Calculated properties

According to HSE03, NbPb2N3 [C2/c, no. 15] has a calculated smallest direct gap of 1.923 eV.

According to r2SCAN-L, alpha-tetrafluoromethane (at 0.5 GPa) has a calculated smallest direct gap of 9.890 eV.

At the CAM-B3LYP level, CsCuO [I4/mmm] shows a calculated smallest direct gap of 5.479 eV, a shear modulus (Hill average) of 8.77 GPa, a Young's modulus (Hill average) of 23.63 GPa, an elastic constant C11 of 41.16 GPa, an elastic constant C12 of 17.53 GPa and an elastic constant C13 of 17.59 GPa.

At the r²SCAN level, Pb6SSeTe4 [Cm, no. 8] (-3% biaxial strain in the (100) plane) shows a calculated smallest direct gap of 0.936 eV.

At the LDA (VWN) level, K2SrCdSb2 [P-4m2] shows a calculated smallest direct gap of 0.483 eV.

According to SCAN+rVV10, SnCdO2 [Pmm2, no. 25] (at 4 GPa) has a calculated smallest direct gap of 0.818 eV.

According to rSCAN, carbon dioxide (CO2) [P4_2/mnm, no. 136] (at 4 GPa) has a calculated smallest direct gap of 8.022 eV.

According to CAM-B3LYP, ZnLi2GeS4 [Pmn2_1, no. 31] has a calculated smallest direct gap of 6.328 eV. Measurements on ZnLi2GeS4 (β, monoclinic, Pc) find a band gap of 3.49 eV.

At the DFT-LDA level, Au2HgSiSSe3 [Cm] shows a calculated smallest direct gap of 0.632 eV.

According to HSE, 2H delafossite copper(I) aluminate (+0.5% biaxial strain in the (10-10) plane) has a calculated smallest direct gap of 3.975 eV, an energy relative to the unstrained cell of 0.669 meV/atom and a mean in-plane stress, positive in tension of 2.327 GPa.

At the TPSSh level, Ba5Sb2OSe [P4/mmm, no. 123] shows a calculated smallest direct gap of 1.098 eV and a median energy of the optical transitions of 4.143 eV.

At the GLLB-SC level, GaInPAs [Pmm2, no. 25] (+1.6% biaxial strain in the (001) plane) shows a calculated smallest direct gap of 0.764 eV.

According to GW (G0W0 from r2SCAN), AlAsSSe3 [P1, no. 1] (+1.6% uniaxial strain along [010]) has a calculated smallest direct gap of 2.643 eV.

At the AK13 level, beta-tin(II) selenide (+3% biaxial strain in the (001) plane, other dimensions held) shows a calculated smallest direct gap of 1.280 eV. Measurements on unstrained SnSe (orthorhombic (GeS-type, Pnma)) find a smallest direct gap of 1.07 eV (single crystal, 20 K, photoreflectance).

At the HSE level, stannite copper cadmium tin selenide (-3% uniaxial strain along [100]) shows a calculated smallest direct gap of 0.590 eV. Experiment gives unstrained Cu2CdSnSe4 (tetragonal, I-42m) a band gap of 0.89 eV.

According to GW (G0W0 from r2SCAN), C10HgMn2O10 [P-1, no. 2] has a calculated smallest direct gap of 4.567 eV.

According to sX-LDA, hafnium diselenide (HfSe2) [R-3m, no. 166] has a calculated smallest direct gap of 1.762 eV. In experiments on HfSe2 (1T, P-3m1), the smallest direct gap is 2.02 eV (reflectivity).

At the HSE level, BaCuAs [I41md] (remark: doubtful) shows a calculated smallest direct gap of 0.800 eV.

According to r2SCAN+D3(BJ), Mg3Y2LuN3O3 [C2/m] (on the lattice of Mg3LuSc2N3O3) has a calculated smallest direct gap of 0.973 eV.

According to GGA-PBEsol, PNbO4 [C2/c, no. 15] has a calculated smallest direct gap of 2.019 eV.

According to r²SCAN, Al2In2PAs3 [Cmm2, no. 35] (-1.5% biaxial strain in the (001) plane) has a calculated smallest direct gap of 1.419 eV.

According to rev-vdW-DF2, CSe [P2_13, no. 198] (remark: doubtful: two programs disagree under rev-vdW-DF2) has a calculated smallest direct gap of 1.142 eV.

According to GGA-PBEsol, GaAl5N5As [P1, no. 1] has a calculated smallest direct gap of 0.937 eV.

At the evGW0@r2SCAN level, InCuSi2O6 [R3, no. 146] (+1% biaxial strain in the (0001) plane) shows a calculated smallest direct gap of 2.728 eV.